Simulation summary

Crystal & Symmetry & System & Functional & Remark & Result & measured \\
\hline
GaPt$_{2}$Zn & I4/mmm, No. 139 & - & PET-OMat-S (machine-learned potential) & - & volume 14.9 Å³ per atom & - \\
InGaTe2 & P3m1 & -2.4% biaxial strain in the (0001) plane & r2SCAN+D3(BJ) & - & lattice constant a 4.088 Å; lattice constant c 17.70 Å; density 5.702 g/cm³; mean distance to the nearest neighbour 2.667 Å; shortest distance from Te to its first shell of neighbours 2.673 Å; longest distance from Te to its first shell of neighbours 2.795 Å & - \\
Hg$_{6}$CdS$_{7}$ & R3m, No. 160 & - & PBEsol & - & bulk modulus 60 GPa & - \\
calcium metagermanate perovskite & Pnma, No. 62 & under biaxial strain of -0.75% in the (100) plane & PBEsol & - & lowest optical phonon at the zone centre (negative if imaginary) 143.4 cm⁻¹; mean electronic relative permittivity 4.517; long-wavelength refractive index (mean over directions) 2.125 & - \\
PbAg$_{2}$BeTe$_{3}$Se & P1, No. 1 & - & PET-OMAD-S (machine-learned potential) & - & shear modulus (Hill average) 12.40 GPa; Young's modulus (Hill average) 34.08 GPa; Poisson's ratio (Hill average) 0.374; longitudinal speed of sound in a polycrystal 3.090 km/s; transverse speed of sound in a polycrystal 1.385 km/s; elastic Debye temperature 151.9 K & - \\
Ti2N2O & Cmc21 & - & PET-OMAD-S (machine-learned potential) & - & lowest optical phonon at the zone centre (negative if imaginary) 125.0 cm⁻¹; mean lattice thermal conductivity at 300 K 8.107 W/(m K); mean lattice thermal conductivity at 300 K with a single isotope of each element 8.143 W/(m K) & - \\
CaSiO3 & Cmcm & - & PBEsol & - & lowest optical phonon at the zone centre (negative if imaginary) 181.3 cm⁻¹; mean lattice thermal conductivity at 300 K 23.36 W/(m K); mean lattice thermal conductivity at 300 K with a single isotope of each element 23.74 W/(m K) & CaSiO3 (wollastonite, P-1): thermal conductivity = 4.03 W/(m K) (polycrystal, 298 K) \\
Ni$_{2}$RuW & I4/mmm, No. 139 & - & PBEsol & - & bulk modulus 292 GPa & - \\
Sc2NiZn3 & R-3m & - & PET-OMat-S (machine-learned potential) & - & volume 16.1 Å³ per atom & - \\
Na$_{3}$H$_{2}$F & I4/mmm, No. 139 & - & LDA & - & calculated band gap 3.65 eV & - \\
ordered Cd$_{0.5}$Zn$_{0.5}$GeBi$_{2}$ & I$\bar{4}$, No. 82 & - & PET-OMat-S (machine-learned potential) & without LO-TO splitting & highest zone-center phonon frequency 178 cm⁻¹ & - \\
ordered In$_{0.5}$Ga$_{0.5}$As$_{0.5}$Sb$_{0.5}$ & R3m, No. 160 & - & PET-MAD-S 1.6 (machine-learned potential) & - & volume 28.7 Å³ per atom & - \\
Al$_{3}$RhS$_{6}$ & R$\bar{3}$, No. 148 & - & DD-PBE0 & - & calculated band gap 1.73 eV & - \\
VCo & Pm$\bar{3}$m, No. 221 & - & vdW-DF2 & - & density of states within about 0.2 eV of the Fermi level 1.030 states/eV per atom; mean Fermi velocity 2.568 10⁵ m/s; spin polarisation near the Fermi level 67.52 %; largest spin moment on one atom 1.239 μB & - \\
In$_{2}$Cu & Fm$\bar{3}$m, No. 225 & - & LDA & - & volume 19.8 Å³ per atom & - \\
tetradymite-type Bi$_{2}$Se$_{2}$Te & - & +1.5% (0001) biaxial strain, out-of-plane dimension fixed & HSE06+D3(BJ) & without LO-TO splitting & highest zone-center phonon frequency 174 cm⁻¹ & unstrained Bi2Se2Te (rhombohedral tetradymite-type, R-3m): highest zone-centre phonon = 159 cm⁻¹ (300 K, polarised micro-Raman) \\
GaZrGe$_{2}$ & I4/mmm, No. 139 & - & PBEsol & - & density of states within about 0.2 eV of the Fermi level 0.545 states/eV per atom; mean Fermi velocity 4.752 10⁵ m/s & - \\
Ag2HgO4 & I41/a & - & PBEsol & doubtful & static dielectric constant 17.3 & - \\
AuPt$_{5}$ & P4/mmm, No. 123 & - & r²SCAN & - & formation energy 0.03 eV per atom & - \\
ScYGe$_{2}$ & Amm2, No. 38 & - & PBEsol & - & density of states within about 0.2 eV of the Fermi level 0.510 states/eV per atom; mean Fermi velocity 4.458 10⁵ m/s; shear modulus (Hill average) 59.02 GPa; Young's modulus (Hill average) 145.8 GPa; Poisson's ratio (Hill average) 0.235; longitudinal speed of sound in a polycrystal 5.474 km/s & - \\
orthorhombic copper germanium selenide & Imm2, No. 44 & under biaxial strain of +1% in the (001) plane & PET-MAD-S 1.6 (machine-learned potential) & without LO-TO splitting & highest zone-center phonon frequency 258 cm⁻¹ & - \\
SnAl$_{2}$MgO$_{6}$ & R3, No. 146 & +1.5% (0001) biaxial strain, out-of-plane dimension fixed & r²SCAN & - & energy relative to the unstrained cell 7.220 meV/atom; mean in-plane stress, positive in tension 7.694 GPa & - \\
HfAuLi2 & F-43m & on the lattice of HfAuZn2 & HSE06 & without LO-TO splitting & highest zone-center phonon frequency 390 cm⁻¹ & - \\
Ag3AuTe2 & R32 & - & PBEsol & - & elastic constant C44 -0.12 GPa & - \\
ordered Hg$_{0.375}$Zn$_{0.625}$S$_{0.875}$Se$_{0.125}$ & P3m1, No. 156 & - & PET-MAD-S 1.6 (machine-learned potential) & - & shear modulus (Hill average) 22.78 GPa; Young's modulus (Hill average) 61.12 GPa; elastic constant C11 92.24 GPa; elastic constant C12 48.96 GPa; elastic constant C13 43.49 GPa; elastic constant C33 125.7 GPa & - \\
B3GaP4 & P3m1 & - & SevenNet-0 (machine-learned potential) & - & formation energy -0.27 eV per atom & - \\
Mn$_{6}$N & P$\bar{3}$1m, No. 162 & under biaxial strain of -1.6% in the (0001) plane & r²SCAN & - & density of states within about 0.2 eV of the Fermi level 1.010 states/eV per atom; energy relative to the unstrained cell 8.726 meV/atom; mean in-plane stress, positive in tension -9.093 GPa & - \\
AuNi$_{2}$La$_{3}$ & P4/mmm, No. 123 & same cell size and shape as Y$_{3}$Ni$_{2}$Au & PBEsol & without LO-TO splitting & highest zone-center phonon frequency 142 cm⁻¹ & - \\
PdIrSc$_{2}$ & P4/mmm, No. 123 & - & rev-vdW-DF2 & - & lowest optical phonon at the zone centre (negative if imaginary) 91.48 cm⁻¹ & - \\
Cs2Cd2SPo2 & C2/m & - & HSE06 & - & lowest optical phonon at the zone centre (negative if imaginary) 31.96 cm⁻¹ & - \\
Ta2WRu & Fm-3m & - & PBEsol & - & bulk modulus 274 GPa & - \\
AuTa & Pmma, No. 51 & - & PBEsol & - & Poisson's ratio (Hill average) 0.352; longitudinal speed of sound in a polycrystal 4.096 km/s; transverse speed of sound in a polycrystal 1.956 km/s; elastic Debye temperature 255.1 K & - \\